Within r2SCAN, Cd3AuK [Cmcm, orthorhombic] is found to have a bulk elastic modulus of 35 GPa. PdIr2 [P-3m1, trigonal] was studied in r2SCAN, where its bulk elastic modulus equals 303 GPa. C3O6N8 [P21212, orthorhombic] was studied in r²SCAN+rVV10, where its bulk elastic modulus equals 14 GPa. Bi2TeS5 [P21/m] was studied in r²SCAN+rVV10, where its bulk elastic modulus equals 19 GPa. SiTe2 (silicon ditelluride) [Fdd2, orthorhombic] was studied in r²SCAN+rVV10, where its bulk elastic modulus equals 19 GPa. ZnPt5Mg6 [P2/m, monoclinic] was studied in r2SCAN, where its bulk elastic modulus equals 115 GPa. Within r2SCAN, In5As3S3 [Pmm2, orthorhombic] is found to have a bulk elastic modulus of 35 GPa. AgCu4Sc5 [P4/mmm, tetragonal] was studied in r²SCAN+rVV10, where its bulk elastic modulus equals 98 GPa. Within r²SCAN+rVV10, Pd3LaSe4 [Pm-3n, cubic] is found to have a bulk elastic modulus of 96 GPa. Within r²SCAN+D4, orpiment (arsenic trisulfide) [P21/c, monoclinic] is found to have a bulk elastic modulus of 19 GPa. Measurements on it find a bulk modulus of 13.3 GPa (monoclinic alpha (orpiment), 300 K, high-pressure powder XRD). Within r2SCAN, pyrochlore samarium stannate is found to have a bulk elastic modulus of 185 GPa. In experiments on Sm2Sn2O7 (Fd-3m), the bulk modulus is 194 GPa (polycrystal, ultrasonic resonance). BiY2 [I4/mmm, tetragonal] was studied in r2SCAN, where its bulk elastic modulus equals 54 GPa. Within r²SCAN+rVV10, GaPdNi [Pnma, orthorhombic] is found to have a bulk elastic modulus of 181 GPa. Al3Ni4Mn [Im-3m, cubic] was studied in r2SCAN, where its bulk elastic modulus equals 170 GPa. Within r2SCAN, Y2SiSe [I41/amd, tetragonal] is found to have a bulk elastic modulus of 73 GPa. Within r²SCAN+U, Mg2MnP2O8 [P21/c, monoclinic] is found to have a bulk elastic modulus of 76 GPa. NbTa2C2 [R-3m, rhombohedral] was studied in PBEsol, where its bulk elastic modulus equals 281 GPa. Cu2HgSiSeS3 [Cm] was studied in r²SCAN+rVV10, where its bulk elastic modulus equals 80 GPa. Within r2SCAN, SnPt6La2 [R-3m, rhombohedral] (no spin) is found to have a bulk elastic modulus of 159 GPa. La3Lu2Ga3O12 [Ia-3d] was studied in r2SCAN, where its bulk elastic modulus equals 145 GPa. Within r²SCAN+rVV10, ZrGeSb [P4/nmm, tetragonal] is found to have a bulk elastic modulus of 109 GPa. ordered Sn0.5Ge0.5O2 [I41md, tetragonal] was studied in r2SCAN, where its bulk elastic modulus equals 218 GPa. Within r²SCAN+rVV10, AgOF [Immm, orthorhombic] is found to have a bulk elastic modulus of 52 GPa. Within r2SCAN, orthorhombic potassium thiocyanate is found to have a bulk elastic modulus of 19 GPa. Al6Co5Li [P-3m1, trigonal] was studied in r2SCAN, where its bulk elastic modulus equals 168 GPa. Ba6GeO8 [Fm-3m] was studied in r2SCAN, where its bulk elastic modulus equals 82 GPa. Within r2SCAN, CuPd2Ti [I4/mmm, tetragonal] is found to have a bulk elastic modulus of 186 GPa. Within r2SCAN, Co3Zr7 [P63mc, hexagonal] is found to have a bulk elastic modulus of 117 GPa. Within r2SCAN, V5Ge3 [I4/mcm, tetragonal] (no spin) is found to have a bulk elastic modulus of 190 GPa. Within r2SCAN, Chevrel phase Mo6LiS8 is found to have a bulk elastic modulus of 71 GPa. Cu3PSe4 (copper selenophosphate) [P-43m, cubic] was studied in r2SCAN, where its bulk elastic modulus equals 72 GPa. Within PBEsol, Ru2CaB2 [I4/mmm, tetragonal] is found to have a bulk elastic modulus of 100 GPa.